Q: What does PBEsol give for Ga12P6BiSb4As (No. 8) (on the lattice of In12P6BiSb4As)?
A: The average distance from each atom to its closest neighbor is 2.579 Å and the mean distance between the gallium site and the 4 closest atoms is 2.680 Å.

Task: estimate the LDA result for rock-salt SnAs (No. 225).
Answer: atomic volume 22.7 Å^3/atom

Task: estimate the r2SCAN result for Al (-3.6% biaxial strain in the (110) plane, other dimensions held).
Answer: calculated band gap 0.00 eV
In the lab, unstrained Al (Fm-3m) shows a band gap of 0 eV (a metal, no gap).

Task: estimate the PBEsol result for Hf2ZrTaSi4 (Pmm2).
Answer: DOS near EF (about ±0.2 eV) 0.450 states/eV per atom

Q: What does PET-MAD-S 1.6+D3(BJ) (machine-learned potential) give for ordered Ga0.75Al0.25Sb (No. 25)?
A: The atomic volume is 28.6 Å^3/atom.

Task: estimate the SevenNet-l3i5 (machine-learned potential) result for the bismuth ruthenium aluminum oxide Bi2RuAlO6 (No. 123).
Answer: atomic volume 11.8 Å^3/atom

Q: What does PBEsol give for the lead tin titanium oxide Pb3SnTi2O9 (No. 123)?
A: The calculated band gap is 1.73 eV.

Task: estimate the r2SCAN result for VTiCN (No. 160) (-1.2% uniaxial strain along [0001]).
Answer: lattice parameter along the a axis 2.975 Å, c 14.44 Å, calculated density 5.617 g/cc, average distance from each atom to its closest neighbor 2.082 Å, shortest V–neighbor distance in the first coordination shell 2.057 Å and first-shell V bond distance (max.) 2.107 Å

Q: What does LDA give for Ge5Si2C (No. 156) (+3% uniaxial strain along [11-20])?
A: The calculated band gap is 0.00 eV.

Task: estimate the LAK result for FeRhPtAl intermetallic (No. 47) (+3% uniaxial strain along [010]).
Answer: DOS near EF (about ±0.2 eV) 0.568 states/eV per atom, ⟨vF⟩ 3.445 10⁵ m/s, spin polarisation of the electronic states near the Fermi level -68.72 % and maximum site-projected spin moment 3.386 μ_B

Q: What does PBEsol give for Pr2RuFeSi2 (P-4m2) (remark: doubtful)?
A: The calculated density is 7.402 g/cc, the average distance from each atom to its closest neighbor is 2.568 Å, the lattice parameter along the a axis is 4.079 Å, the c is 6.674 Å and the mean distance between the praseodymium site and the 10 closest atoms is 3.069 Å.

Q: What does HSE03 give for the barium aluminum zirconium oxide BaAl2ZrO6 (No. 155)?
A: The calculated band gap is 4.28 eV.

Q: What does optB88-vdW give for ScYN2 (P3m1) (remark: doubtful: it includes the strain energy of another functional's geometry)?
A: The E_form is -2.06 eV per atom.

Task: estimate the PBEsol result for VO2 (Imma) (spins alternating (001) planes).
Answer: atomic volume 15.0 Å^3/atom
In the lab, VO2 (P21/c) shows a volume of 9.84 Å³/atom (diffraction).

Task: estimate the GW (G₀W₀@PBE) result for CdHgBr2I2 (No. 115).
Answer: calculated direct band gap 2.380 eV

Task: estimate the SevenNet-l3i5 (machine-learned potential) result for PdCoPt3Ni3 (P-4m2).
Answer: bulk modulus B 247 GPa